monoclinic GaAl6NP6 (Cm), substitutional arsenic impurity at the phosphorus site (AsP) (site 5 of 6), substituted fraction x = 1/18; r²SCAN; calculated largest energy gap near the Fermi level 1.235 eV; calculated E_LUMO − E_HOMO 1.235 eV
clinopyroxene LiFeSi2O6 (C2/c), substitutional germanium impurity at the iron site (GeFe), substituted fraction x = 1/4; HSE (remark: not the ground state); calculated largest energy gap near the Fermi level 1.677 eV; calculated E_LUMO − E_HOMO 1.326 eV; cell spin magnetic moment 14 μB; largest atomic spin magnetic moment 4.119 μB
tetragonal In4Ga3Sb7 (I-4m2); HSE; calculated largest energy gap near the Fermi level 0.349 eV; calculated E_LUMO − E_HOMO 0.349 eV
Ba6PtS5 (C2/m), neutral Ba interstitial, 36-atom cell; DFT-LDA; calculated largest energy gap near the Fermi level 2.337 eV; calculated E_LUMO − E_HOMO 0.000 eV
tetragonal ordered CuIn0.5Al0.5S2 (I-42m); HSE; calculated largest energy gap near the Fermi level 1.804 eV; calculated E_LUMO − E_HOMO 1.804 eV
GeSi5 (P-6m2); DD-r2SCANH; calculated largest energy gap near the Fermi level 0.947 eV; calculated E_LUMO − E_HOMO 0.947 eV
orthorhombic Ta2O5 (Pmmn); evGW0@r2SCAN; calculated largest energy gap near the Fermi level 4.169 eV; calculated E_LUMO − E_HOMO 4.169 eV; vs lab value: Ta2O5 (phase not stated): band gap 3.9 eV
trigonal ordered Hf0.25Zr0.5Ti0.25Se2 (P3m1), substitutional tellurium impurity at the selenium site (TeSe) (site 7 of 8), substituted fraction x = 1/32; LC-ωPBE; calculated largest energy gap near the Fermi level 4.824 eV; calculated E_LUMO − E_HOMO 4.824 eV
β-BeO, substitutional ruthenium impurity at the beryllium site (RuBe), substituted fraction x = 1/16; HSE; calculated largest energy gap near the Fermi level 2.503 eV; calculated E_LUMO − E_HOMO 2.503 eV; cell spin magnetic moment 2 μB; vs lab value: undoped BeO (P63mc): band gap 10.6 eV
brownmillerite Ba2In2O5, substitutional thallium impurity at the indium site (TlIn) (4-fold site), substituted fraction x = 1/8; GGA-PBEsol; calculated largest energy gap near the Fermi level 0.780 eV; calculated E_LUMO − E_HOMO 0.780 eV; vs lab value: Ba2In2O5 (Ima2): optical gap 2.94 eV (at an unstated temperature, by diffuse reflectance spectroscopy, on a polycrystal)
VNbW2O10 (P4mm), neutral W interstitial, 28-atom cell; HSE (remark: doubtful); calculated largest energy gap near the Fermi level 0.755 eV
monoclinic ordered Ga0.6Al0.4As0.8Sb0.2 (Cm); DD-RSH-CAM; calculated largest energy gap near the Fermi level 1.583 eV; calculated E_LUMO − E_HOMO 1.583 eV
orthorhombic ZrIBr2 (Amm2); HSE06+D3(BJ); calculated largest energy gap near the Fermi level 0.908 eV; calculated E_LUMO − E_HOMO 0.738 eV
LiTiIrSi (F-43m); vdW-DF2; calculated largest energy gap near the Fermi level 0.964 eV; calculated E_LUMO − E_HOMO 0.964 eV
BaPdS2 (Cmcm), O substituting for S, 1 in 16; GGA-PBEsol; calculated largest energy gap near the Fermi level 0.294 eV; calculated E_LUMO − E_HOMO 0.294 eV
zinc-blende BP (F-43m); r2SCAN+rVV10; calculated largest energy gap near the Fermi level 1.378 eV; calculated E_LUMO − E_HOMO 1.378 eV; vs lab value: band gap 2.0 eV (adamantine, 300 K)